Simulation summary

Task: estimate the DFT (PBEsol) result for TiMo6Ga (Amm2).
Answer: G_H 93.48 GPa, E_VRH 247.0 GPa, polycrystalline Poisson's ratio ν (Hill average) 0.321, longitudinal wave velocity of the polycrystalline aggregate 6.128 km s⁻¹, S-wave velocity of the polycrystalline material 3.146 km s⁻¹ and Debye temperature (elastic) 423.2 K

Task: estimate the hybrid DFT (HSE06) result for Ti₄C₂SbAs (P6̄m2) (remark: doubtful: it includes the strain energy of another functional's geometry).
Answer: heat of formation -0.93 eV/atom

Task: estimate the N12 result for TaNbAs₂O₁₀ (Amm2).
Answer: hole effective mass m_h* harmonically averaged over directions 2.201 m0

Task: estimate the DFT (r2SCAN) result for CsRbTe (P4/nmm) (+1.5% biaxial strain in the (001) plane).
Answer: perpendicular strain ε_⊥ along the (001) normal -1.317 %

Q: What does DFT (r2SCAN) give for Ga₃AlPAs₃ (Amm2)?
A: The theoretical direct gap E_g,dir is 1.395 eV.

Task: estimate the DFT (r2SCAN) result for WMoIrCo (Pmmm) (remark: without LO-TO splitting).
Answer: ω_max(Γ) 227 cm⁻¹

Q: What does DFT (r2SCAN) give for HfNbCr₄ (F4̄3m) (biaxially strained by +1.5% in the (110) plane) (remark: without LO-TO splitting)?
A: The ω_max(Γ) is 376 cm⁻¹.

Q: What does SOGGA give for GdAgO (P4/nmm)?
A: The average DOS within approximately ±0.2 eV of the Fermi level is 0.140 states/eV per atom, the spin polarization around the Fermi energy is -16.40 % and the largest local magnetic moment (spin contribution) is 6.768 μ_B.

Task: estimate the PET-OMAD-S+D3(BJ) (machine-learned potential) result for KRb₂InCl₆ (R3̄).
Answer: V/N 29.4 Å³ per atom

Q: What does hybrid DFT (HSE06) give for WRh3 (P63/mmc)?
A: The V/N is 13.8 Å³ per atom.
In experiments on it, the volume is 14.00 Å³/atom (diffraction).

Q: What does hybrid DFT (HSE06) give for Mg3ZnO4 (P3m1) (+1.5% biaxial strain in the (0001) plane)?
A: The theoretical direct gap E_g,dir is 3.827 eV.

Task: estimate the N12 result for K₂AuBr₃Cl (Amm2).
Answer: average DOS within approximately ±0.4 eV of the Fermi level 0.323 states/eV per atom

Q: What does PBEsol+SOC give for LiIrS₂ (P3m1)?
A: The theoretical direct gap E_g,dir is 1.177 eV.

Q: What does DFT (r2SCAN) give for K3H2F (P-3m1)?
A: The V/N is 21.0 Å³ per atom.

Task: estimate the HISS+SOC result for HfO₂ (Pmn2₁) (sheared by +2.25% between the [100] and [010] axes).
Answer: theoretical electronic band gap 6.27 eV
Experiment gives unstrained HfO2 (monoclinic, P21/c) a band gap of 5.8 eV.

Task: estimate the N12 result for Fe3Ge (Fm-3m).
Answer: theoretical electronic band gap 0.00 eV

Q: What does DFT (PBEsol) give for Ir2Ni (P-3m1) (+1% uniaxial strain along [11-20])?
A: The net spin moment is 0.01 μB/atom.

Q: What does GAM give for Li₂MgGeSe₄ (I4̄) (remark: doubtful: it includes the strain energy of another functional's geometry)?
A: The heat of formation is -0.71 eV/atom.

Q: What does PET-OMAD-S (machine-learned potential) give for rock-salt GaN (remark: without LO-TO splitting)?
A: The ω_max(Γ) is 263 cm⁻¹.
In experiments on GaN (F-43m), the highest zone-centre phonon is 552 cm⁻¹.

Task: estimate the DFT (r2SCAN) result for Cu₂Al₂SeS₃ (C2).
Answer: min. optical phonon freq. at Γ (imag. as negative) 75.18 cm⁻¹

Q: What does DFT (r2SCAN) give for Mg₂ZnO₃ (P2₁/m)?
A: The heat of formation is -2.55 eV/atom.

Task: estimate the hybrid DFT (HSE06) result for RbCl₂ (C2/m) (remark: without LO-TO splitting).
Answer: ω_max(Γ) 447 cm⁻¹

Task: estimate the DFT (PBEsol) result for Cu₃SeS (R3).
Answer: V/N 15.3 Å³ per atom

Q: What does DFT (r2SCAN) give for Sr₄Zn (Pm3̄m) (lattice fixed to that of Sr₄Ag) (remark: doubtful)?
A: The average DOS within approximately ±0.2 eV of the Fermi level is 1.570 states/eV per atom.

Q: What does TM give for C₅N₄ (R3c)?
A: The theoretical direct gap E_g,dir is 6.048 eV.

Task: estimate the DFT (PBEsol) result for Mg₂Sn₃O₈ (C2/m).
Answer: V/N 12.5 Å³ per atom

Task: estimate the DFT (r2SCAN) result for BaGa₂Ge₂ (I4/mmm).
Answer: heat of formation -0.39 eV/atom

Q: What does TM give for Fe3Ga (Immm) (-1% uniaxial strain along [010])?
A: The average DOS within approximately ±0.2 eV of the Fermi level is 0.567 states/eV per atom, the avg. Fermi velocity v_F is 3.804 10⁵ m/s, the spin polarization around the Fermi energy is -22.49 % and the largest local magnetic moment (spin contribution) is 2.420 μ_B.
Experimentally, unstrained Fe3Ga (Fm-3m) has an ordered moment of 2.18 μB (for Fe, 298 K, site D).

Task: estimate the DFT (PBEsol) result for MgCN₂ (R3̄m).
Answer: static dielectric constant κ 8.3

Q: What does mBEEF give for PdFeOTe (P4/nmm) (at 3 GPa) (remark: doubtful: it relaxed to a cell whose proportions differ from the given one's by over 8%)?
A: The theoretical electronic band gap is 0.00 eV.

Q: What does DFT (r2SCAN) give for In₄PN₂Sb (P4̄m2)?
A: The min. optical phonon freq. at Γ (imag. as negative) is 36.03 cm⁻¹.

Task: estimate the WC result for La₃ZnN (P4/mmm).
Answer: average DOS within approximately ±0.2 eV of the Fermi level 0.864 states/eV per atom